compound; space group; system; functional; remark; result; observed
InAlO3; No. 194; Si substituting for Al (SiAl), 1/6 substitution; AM05; -; "calculated widest gap near the Fermi level 1.805 eV; calculated gap between filled and empty levels 0.000 eV"; -
dihafnium sulfide (10-10) surface; No. 194; 5.8 Å thick; DFT-PBE; -; density of states within about 0.2 eV of the Fermi level 1.179 states/eV per atom; -
geversite (platinum diantimonide); -; Si substituting for Sb (SiSb), 1/32 substitution; DFT-PBE; -; substitution energy 0.41 eV; -
Ge6SiC; No. 156; B substituting for Ge (BGe) (site 3 of 6), 1/24 substitution; rev-vdW-DF2; -; density of states within about 0.4 eV of the Fermi level 0.104 states/eV per atom; -
Ti4PdPtNi2Si4; No. 6; -; MACE-MPA-0 (machine-learned potential); -; energy of formation -0.88 eV/atom; -
ordered In0.5Ga0.5Te; No. 6; two-dimensional crystal, layer number N = 1; r2SCAN+rVV10; -; ionization energy 5.65 eV; -
α-quartz silica; -; Ag substituting for Si (AgSi), 1/9 substitution; DFT-PBE; -; "net spin moment of the cell 1 μB; largest spin moment on one atom 0.165 μB"; -
MnPd4Zn (010) surface; No. 11; 8.3 Å thick; DFT-PBE; not the ground state; net moment 0.80 μB/atom; -
ordered InP0.5As0.5; -; (11-20)-oriented film, approximately 10 Å thick, {110} in cubic notation, with aluminum replacing the outermost indium; DFT-PBEsol; -; "mean distance to the nearest neighbour 2.581 Å; height between the outermost atoms 7.738 Å; distance from a replaced site to the nearest atom of the rest of the film 2.416 Å"; -
InVC2; No. 160; -; DFT (LDA); -; hole mass (harmonic mean over directions) 0.743 m_e; -
RbC2N3; -; (100)-oriented film, ≈9-Å-thick layer; PBE0@PBE; -; ionization energy 7.40 eV; -
LuScGeSiO7; No. 1; -; DFT-PBEsol; doubtful; hole mass (harmonic mean over directions) 2.739 m_e; -
Al5GaSe6; -; two-dimensional crystal; PBE0@PBE; -; calculated band gap 3.43 eV; -
ordered Si0.5Ge0.5 (100) surface; No. 12; 12.8 Å layer with hydrogen surface passivation; DFT-PBEsol; -; "distance between the film's outermost nuclei other than H 10.40 Å; shortest distance between two atoms other than H 2.353 Å"; -
InAl2P2As; P3m1; (11-20) surface, 6.0 Å film; DFT-PBE; -; electron affinity 5.02 eV; -
Co3InSnS2; No. 166; P substituting for Sn (PSn), 1/4 substitution; DFT-PBEsol; doubtful: the moment doesn't fit the electron count, so bands are partly filled on this k-mesh; calculated gap between filled and empty levels 0.000 eV; -
face-centered cubic hafnium (110) surface; -; 14.0 Å thick; DFT-PBE; -; work function 2.84 eV; Hf (P63/mmc): work function 3.65 eV
wurtzite zinc sulphide; No. 186; Br substituting for S (BrS), 5.56% Br-doped, under -0.5% (0001) epitaxial strain; DFT-PBE; -; "lattice constant a 3.827 Å; lattice constant c 6.412 Å; mean distance from the doped site to its 4 nearest neighbours 2.659 Å; change in volume per atom 1.367 %"; -
Mg2Hg2SeS3; No. 42; Br substituting for S (BrS) (site 1 of 2), 1/12 substitution; PET-MAD-S 1.6 (machine-learned potential); -; substitution energy -0.19 eV; -
Ir2PtNiSi4; Pm; neutral Ir vacancy (site 2 of 2), 32-atom cell, from the pure elements; DFT-PBE; -; defect formation energy 2.32 eV; -
silicon carbide; No. 187; neutral O interstitial defect (O(i)), Si-rich case, periodic cell with 36 atoms; rev-vdW-DF2; -; defect formation energy -3.04 eV; -
wurtzite cadmium telluride (10-10) surface; -; 11.9 Å thick; DFT-PBEsol; -; calculated band gap 1.22 eV; CdTe (P63mc): band gap 1.47 eV (film, UV-Vis absorption)
InBP2; No. 115; Ge substituting for B (GeB), 1/8 substitution; PET-OMat-S+D3(BJ) (machine-learned potential); -; substitution energy -0.26 eV; -
In2NSb (11-20) surface; No. 160; 7.8 Å thick; DFT-PBEsol; -; work function 4.23 eV; -
PbSi3C3Sn; -; neutral C-site vacancy (VC) (site 1 of 3) in a sheet, pure-element reservoirs, 32-atom supercell; DFT-PBE; doubtful: it includes the strain energy of another functional's geometry; defect formation energy 2.43 eV; -
hcp copper; -; substitutional Zn (ZnCu), 2.78% Zn-doped, under -1.2% (0001) epitaxial strain; DFT-PBE; -; density of states within about 0.4 eV of the Fermi level 0.303 states/eV per atom; -
Ga3AsSb2 (100) surface; No. 44; 4.3 Å thick; DFT (LDA); -; ionization energy 5.04 eV; -
ordered Hf0.5Ti0.5O2; No. 12; -; MACE-MPA-0 (machine-learned potential); -; volume 13.1 Å³/atom; -
LaIrP; No. 109; -; DFT-PBEsol; -; density of states within about 0.2 eV of the Fermi level 0.621 states/eV per atom; -
Sr2ZrTiO6; Fm-3m; -; DFT-r2SCAN; -; "density 5.228 g/cm³; mean distance to the nearest neighbour 2.143 Å; lattice constant a 8.049 Å; mean distance from Sr to its 12 nearest neighbours 2.846 Å"; -
KInS2 (11-20) surface; No. 166; 5.9 Å thick; DFT-PBE; -; ionization energy 4.57 eV; -
GeSi3C3Sn; No. 156; In substituting for Ge (InGe), 1/4 substitution; DFT-PBE; -; "lattice constant a 3.338 Å; lattice constant c 11.90 Å; mean distance from the doped site to its 4 nearest neighbours 2.690 Å; change in volume per atom 0.186 %"; -